Q: What does DFT-HSE06 give for the (110) surface of Ti2TaNbC4 (P4mm) (6.6 Å film)?
A: The workfunction is 3.73 eV.

Task: estimate the DFT-HSE06 result for a platinum dopant on a magnesium site in magnesium metagermanate ilmenite (1 in 8).
Answer: theoretical maximum gap around the Fermi energy 3.017 eV, theoretical occupied-unoccupied gap 3.017 eV, total spin magnetic moment of the cell 2 μB and maximum site-projected spin moment 1.416 μB
Experiment gives undoped MgGeO3 (Pbca) an optical gap of 5.68 eV (polycrystal, 295 K, diffuse reflectance).

Task: estimate the WC result for the (010) surface plane of Ag2HgGeS3Te (Cm) (8.0 Å film) (remark: doubtful: it includes the strain energy of another functional's geometry).
Answer: surface energy 0.34 J m-2

Task: estimate the DFT-r2SCAN result for a (101) film of FeAu4 (about 8 Å thick ({551} on the underlying cubic axes)).
Answer: magnetic moment per atom 0.65 Bohr magnetons per atom

Q: What does optB88-vdW give for an indium dopant on a tantalum site in C15 TaV2 (1 in 8)?
A: The electronic DOS in a window of about ±0.4 eV centered on the Fermi energy is 1.089 states/eV per atom.

Task: estimate the DFT-r2SCAN result for MgGa12 (Im-3).
Answer: electronic DOS in a window of about ±0.4 eV centered on the Fermi energy 0.362 states/eV per atom

Q: What does DFT-PBEsol give for a germanium dopant on an arsenic site (site 1 of 2) in Ga5As3Se3 (Pmm2) (1 in 12) (remark: doubtful: the moment doesn't fit the electron count, so bands are partly filled on this k-mesh)?
A: The total spin magnetic moment of the cell is 0.545 μB and the maximum site-projected spin moment is 0.053 μB.

Q: What does MS-PBEl give for the (100) surface of Fe3Ir (Pmmn) (6.0 Å film)?
A: The magnetic moment per atom is 2.01 Bohr magnetons per atom.

Q: What does DFT-PBEsol give for the (001) surface plane of Ag5In2Sn2 (P-1) (11.2 Å film)?
A: The surface energy is 0.76 J m-2.

Q: What does DFT-HSE06 give for the (010) surface of Ga3PAs2 (Cc) (5.9 Å film)?
A: The surface energy is 0.80 J m-2.

Q: What does r2SCAN+rVV10 give for NbWS3Se (P3m1)?
A: The electronic DOS in a window of about ±0.4 eV centered on the Fermi energy is 0.369 states/eV per atom.

Q: What does DFT-HSE06 give for the (110) surface plane of TiGeO4 (C2/m) (10.5 Å film)?
A: The theoretical minimum direct band gap is 4.498 eV.

Task: estimate the DFT-r2SCAN result for neutral antisite yttrium on the rhodium sublattice in Y5Rh2Pt (Fmmm) (32-atom cell).
Answer: electronic DOS in a window of about ±0.4 eV centered on the Fermi energy 0.916 states/eV per atom

Q: What does TASK give for a neutral vacancy on the scandium sublattice (next to 4 Hf and 8 Zr) in Sc2HfZr4Ti (P4/mmm) (32-atom cell)?
A: The electronic DOS in a window of about ±0.4 eV centered on the Fermi energy is 1.274 states/eV per atom.

Task: estimate the optPBE-vdW result for La3Pd2NiSn3 (P-62m) (remark: doubtful: it includes the strain energy of another functional's geometry).
Answer: E_f -0.86 eV per atom

Q: What does vdW-DF-C09 give for La2FeAlC (P4/mmm)?
A: The magnetic moment per atom is 0.12 Bohr magnetons per atom.

Q: What does evGW0@PBEsol give for a neutral vacancy on the tellurium sublattice (site 1 of 3) in ordered Mg0.25Hg0.75Te (Pmn2_1) (32-atom cell)?
A: The theoretical maximum gap around the Fermi energy is 1.045 eV and the theoretical occupied-unoccupied gap is 1.045 eV.

Q: What does DFT-r2SCAN give for a neutral vacancy on the indium sublattice (site 4 of 5) in ordered In0.625Al0.375As (Cm) (32-atom cell, from the pure elements) (remark: doubtful: it includes the strain energy of another functional's geometry)?
A: The defect formation enthalpy ΔH_f is 3.92 eV.

Q: What does DFT (LDA) give for Cd4ZnS3Se2 (Cm) (remark: doubtful: it includes the strain energy of another functional's geometry)?
A: The E_f is -0.63 eV per atom.

Task: estimate the DFT-r2SCAN result for a hafnium dopant on a platinum site in Pt2B (P6_3/mmc) (1 in 16).
Answer: electronic DOS in a window of about ±0.4 eV centered on the Fermi energy 0.375 states/eV per atom

Task: estimate the DFT-r2SCAN result for a gold dopant on a rhodium site (next to 3 Ge and 8 Zn) in Rh2Zn4GeSi (P-6m2) (1 in 8).
Answer: cell length a 4.120 Å, c-axis lattice parameter 8.156 Å, average distance from the impurity site to the 11 nearest atoms 2.730 Å and relative change in volume per atom 1.263 %

Q: What does DFT-r2SCAN give for a neutral vacancy on the gallium sublattice (site 1 of 6) in InGa6P5As2 (R3m) (42-atom cell, from the pure elements)?
A: The defect formation enthalpy ΔH_f is 4.67 eV.

Q: What does WC give for a zirconium dopant on a tantalum site (site 2 of 4) in Ta4V5WC5 (P3m1) (8.33% Zr)?
A: The electronic DOS in a window of about ±0.4 eV centered on the Fermi energy is 0.503 states/eV per atom.

Q: What does DFT-PBEsol give for CaRh2GaSi (I4mm) (remark: without LO-TO splitting)?
A: The top zone-centre optical mode is 377 cm-1.